Calculated properties

Al2LaO6Sb (I-42m) / SevenNet-l3i5 (machine-learned potential) / lowest ω_opt(Γ) (< 0 if imaginary): -178.5 cm⁻¹
Al4PAsSb2 (Cm), +1% biaxial strain in the (100) plane / DFT (PBEsol) / lowest ω_opt(Γ) (< 0 if imaginary): 55.11 cm⁻¹
alpha-quartz GeO2, uniaxial [1-100] strain of -1.5% / DFT (PBEsol) / lowest ω_opt(Γ) (< 0 if imaginary): 116.7 cm⁻¹ / mean high-frequency relative permittivity: 3.193 / n_avg (long-wavelength limit, mean over directions): 1.787 [experiment: unstrained GeO2 (P42/mnm): electronic permittivity 4.4 (along c); unstrained GeO2 (quartz, P3121): refractive index 1.735]
Na2NbO6Ta (R3) / SevenNet-l3i5 (machine-learned potential) / lowest ω_opt(Γ) (< 0 if imaginary): 71.29 cm⁻¹